Calculated properties

A random alloy of NiTaSbO6 (P42/mnm) was studied in r2SCAN+U, where its volume equals 11.3 Å³/atom.

Within r²SCAN, the (001) surface of SmAsS (Pnma) (ending in As over SmS) is found to have a surface energy of 1.05 J/m2.

The (101) surface of La₃NbO₇ (Cmcm) (outermost layer half a layer of O, subsurface O and O, from the bulk band edges) was studied in r²SCAN, where its electron affinity equals 2.64 eV.

Substitutional nitrogen on the oxygen site in magnesite (MgCO₃) (R3̄c) was studied in r2SCAN with HSE06 band edges (remark: further charges may be stable), where its transition level above valence band (0/-1) equals 3.58 eV and its transition level below conduction band (0/-1) equals 3.58 eV.

A neutral aluminum vacancy in AgMg₂AlTe₄ (I4̄2m) (Al-rich regime) was studied in r2SCAN+rVV10, where its defect formation energy equals 3.76 eV.

Within r2SCAN with HSE06 band edges, Ho on Mg's site in Mg2SiO4 (Cmc21) (site 4a at 0 0.11 0) (remark: 4f levels left out) is found to have a transition level above valence band (+1/-1) of 5.78 eV and a transition level below conduction band (+1/-1) of 0.96 eV.

Within r²SCAN, a neutral silicon vacancy in Fe₈Al₂Si (C2/m) (Si-rich regime) (remark: ends as Fe on Si's site beside a vacancy of Fe) is found to have a unrelaxed formation energy of 2.97 eV and a change of net moment of 0.6 μB.

Within r2SCAN with HSE06 band edges, a nitrogen vacancy in wurtzite-derived Zn₃WN₄ (Wyck. 2a, frac. coords. 0 0.14 0.62) (remark: further charges may be stable) is found to have a unpaired electrons (charge +2) of 1, a unpaired electrons (charge +1) of 0.00, a unpaired electrons (charge 0) of 1, a unpaired electrons (charge -2) of 1 and a unpaired electrons (charge -3) of 0.00.

The (100) surface of LiGaSi₂O₆ clinopyroxene (C2/c) (outermost layer O, subsurface LiGa, from the bulk band edges) was studied in HSE06, where its ionization energy equals 9.22 eV.

The (010) surface of B-type Gd₂O₃ (outermost layer Gd₂O₃, subsurface Gd₂O₃, from the bulk band edges) was studied in HSE06, where its ionization energy equals 5.46 eV.

Within r2SCAN with HSE06 band edges, substitutional chlorine on the sulfur site in In₆S₇ (P2₁/m) (crystallographic site 2e at (0.83, 0.25, 0.97), synthesis conditions most favoring the defect) is found to have a formation energy with Fermi level in mid gap of 0.26 eV.

Within HSE06, K on Ba's site in Ba3SnTeS4 (Cmcm) (site 8f at 0 0.35 0.02) (remark: further charges may be stable) is found to have a transition level above valence band (0/-1) of 0.38 eV and a transition level below conduction band (0/-1) of 2.38 eV.

Within r²SCAN, the (100) surface of Y₂Pd (Pnma) (outermost layer Y, subsurface Y and Pd) is found to have an outer atoms move out from slab middle (Y) of -0.28 Å.

Within r²SCAN, the (101) surface of La₂Te₄O₁₁ (C2/c) (outermost layer Te, subsurface O, from the bulk band edges) is found to have an ionization energy of 5.80 eV.

Within r²SCAN, the (001) surface of Han purple (BaCuSi₂O₆) (I4/mmm) (outermost layer half a layer of Ba, subsurface CuO₄) is found to have an outer atoms move out from slab middle (Ba) of -0.53 Å.

A bromine vacancy in LiSr₂(CN₂)Br₃ (Fd3̄m) was studied in r2SCAN with HSE06 band edges, where its transition level above valence band (+1/0) equals 4.01 eV, its transition level below conduction band (+1/0) equals 1.21 eV, its transition level above valence band (0/-1) equals 4.55 eV and its transition level below conduction band (0/-1) equals 0.67 eV.

Within r²SCAN, the (0001) surface of BaRhIrO₆ (P312) (outermost layer half a layer of Ba, subsurface 3 O) is found to have a tensile surface stress averaged over directions of -0.4 N/m.

A neutral strontium vacancy in Sr₅Nb₅O₁₇ (Pnnm) (Wyckoff position 4g (0.49, 0.09, 0), Sr-rich limit) was studied in r²SCAN, where its unrelaxed formation energy equals 4.73 eV and its change of net moment equals 0.0 μB.

Within r2SCAN with HSE06 band edges, ScGeSbO₆ (P4₂nm) is found to have a p type limit above valence band of 2.16 eV and a n type limit below conduction band of 0.75 eV.

Antisite magnesium on the germanium sublattice in Mg₂Ge₃O₈ (C2/m) (Wyck. 2a, frac. coords. 0 0 0) was studied in r2SCAN with HSE06 band edges (remark: further charges may be stable), where its zero phonon line (electron capture at charge -1) equals 3.24 eV, its relaxation energy (electron capture at charge -1) equals 1.36 eV, its mean phonon energy (electron capture at charge -1) equals 61 meV, its lower bound on the Huang Rhys factor (electron capture at charge -1) equals 22.2, its classical barrier to nonradiative capture (electron capture at charge -1) equals 0.66 eV and its emission peak if radiative (electron capture at charge -1) equals 1.89 eV.

LaPt2ZnSi (P4/nmm) was studied in r²SCAN, where its volume equals 18.8 Å³/atom.

Within r²SCAN, a neutral platinum vacancy in WPt₉Al₂ (P4/mmm) (Wyckoff position 2e at (0, 0.5, 0.5), Pt-rich limit) is found to have a unrelaxed formation energy of 1.73 eV and a change of net moment of 0.0 μB.

Gd₂Ti₂O₇ pyrochlore was studied in r²SCAN, where its energy of formation equals -3.59 eV/atom. When it is measured, the formation enthalpy is -3823 kJ/mol (high-temperature oxide melt solution calorimetry).

Within r²SCAN, Ba₂Mg₃Si₄ (C2/m) is found to have a nearest neighbours (Si–Si) of 2.40 Å, a nearest neighbours (Mg–Si) of 2.73 Å and a nearest neighbours (Ba–Si) of 3.42 Å.

The (111) surface of Heusler Rh2CuSn (Fm-3m) (ending in half a plane of Cu over Rh) was studied in r²SCAN, where its work function equals 4.53 eV.

The tungsten–zinc complex (W_In–Zn_Ga) in InGaZnO₄ (P2/m) (compositionally ordered alloy) was studied in r²SCAN, where its binding energy (positive if they attract) (W_In(+2) + Zn_Ga(-1) → W_In–Zn_Ga(+1)) equals 0.62 eV and its binding energy (positive if they attract) (W_In(+1) + Zn_Ga(-1) → W_In–Zn_Ga(0)) equals 0.32 eV.

Electron self-trapping in Ruddlesden-Popper Ba₂SnO₄ (I4/mmm) was studied in r²SCAN (remark: no self-trapped carrier was found), where its trapping energy equals 0.00 eV.

The (001) surface of La2HfO5 (Pnma) (ending in O over La) was studied in r²SCAN, where its surface energy equals 1.18 J/m2.

Substitutional tantalum on the hafnium site in HfS₂ (P6₃/mmc) was studied in HSE06 (remark: further charges may be stable), where its transition level above valence band (+1/0) equals 1.37 eV and its transition level below conduction band (+1/0) equals 0.51 eV.

HAs2PO6 (P21/c) was studied in r2SCAN+rVV10, where its layer thickness between outermost nuclei equals 4.15 Å, its layer spacing in the crystal equals 5.78 Å and its shortest contact between layers equals 2.99 Å.

A neutral Ge vacancy in TiGe2 (P6222) (Ge-rich) was studied in r²SCAN, where its defect formation energy equals 1.73 eV.

Substitutional fluorine on the oxygen site in V₂WO₈ (Cm) (Wyck. 2a, frac. coords. 0.0 0 0.62) was studied in HSE06 (remark: further charges may be stable), where its transition level above valence band (+1/0) equals 2.02 eV and its transition level below conduction band (+1/0) equals 0.65 eV.